{"formula": "CdMg₅S₃Se₃", "sg": "Pmm2, #25", "xc": "LDA", "calculated bandgap [eV]": 0.86}
{"formula": "Cs3AgBr2", "sg": "I4/mmm", "xc": "HSE06", "calculated bandgap [eV]": 2.04}
{"formula": "TmBi2O4Br", "sg": "P4/mmm", "xc": "HISS", "remark": "doubtful: the run may have ended in a false, metastable or unconverged electronic or spin state", "calculated bandgap [eV]": 0.00}
{"formula": "PdYLiGe", "sg": "F4̄3m, #216", "xc": "HSE06", "calculated bandgap [eV]": 0.62}
{"formula": "Ge₂Sn₄SiC", "sg": "Amm2, #38", "case": "[100] axis strained uniaxially by +1.6%", "xc": "LDA", "calculated bandgap [eV]": 0.00}
{"formula": "AlAuS₂", "sg": "Pccm, #49", "xc": "r²SCAN+rVV10", "calculated bandgap [eV]": 1.62}
{"formula": "CdZnSr₂O₂Se₂", "sg": "Cm, #8", "case": "at the lattice parameters of Sr₂ZnCdO₂Te₂", "xc": "HSE06", "calculated bandgap [eV]": 2.43}
{"formula": "RhNb", "sg": "P4/mmm, #123", "case": "(100)-plane biaxial strain: +0.8%", "xc": "LDA", "calculated bandgap [eV]": 0.00, "measured": "unstrained RhNb (L1_0, P4/mmm): band gap 0 eV (a metal, no gap)"}
{"formula": "In₅P₃As₂", "sg": "I4̄m2, #119", "xc": "LDA", "calculated bandgap [eV]": 0.17, "measured": "In5P3As2 (alloy, F-43m): band gap 0.93 eV (film, 4 K, photoluminescence)"}
{"formula": "Sn₂PbTe₂Se", "sg": "C2, #5", "xc": "PBE0+SOC", "remark": "doubtful: the cells may differ in a second way, such as a distortion that only some of them made, so their differences needn't come from the stated change", "calculated bandgap [eV]": 0.92}
{"formula": "Sr2TeI2", "sg": "P-3m1", "case": "+2% biaxial strain in the (0001) plane, other dimensions held", "xc": "rVV10", "calculated bandgap [eV]": 2.63}
{"formula": "SnHfO₄", "sg": "I4₁/amd, #141", "xc": "B1WC", "calculated bandgap [eV]": 4.00}
{"formula": "WAgNi4", "sg": "F-43m", "xc": "r²SCAN+rVV10", "calculated bandgap [eV]": 0.00}
{"formula": "InRh₂Fe", "sg": "P4/mmm, #123", "case": "under an applied pressure of 9 GPa", "xc": "LDA", "calculated bandgap [eV]": 0.00}
{"formula": "V₂Ta₂CN₃", "sg": "Pmm2, #25", "xc": "HSE06", "calculated bandgap [eV]": 0.00}
{"formula": "Ga₃P₂As", "sg": "Imm2, #44", "xc": "B1WC", "calculated bandgap [eV]": 2.23}